Simulation summary

When MnS [R3̄m] (under biaxial strain of -3.6% in the (0001) plane, other dimensions fixed) is calculated with r2SCAN meta-GGA, the calculated electronic band gap is 0.96 eV. When rocksalt PbSe [Fm3̄m] (ε_biax = -0.8% in the (001) plane) is calculated with PW91, the calculated electronic band gap is 0.35 eV. When unstrained PbSe (Fm-3m) is measured, the band gap is 0.27 eV (powder, diffuse reflectance).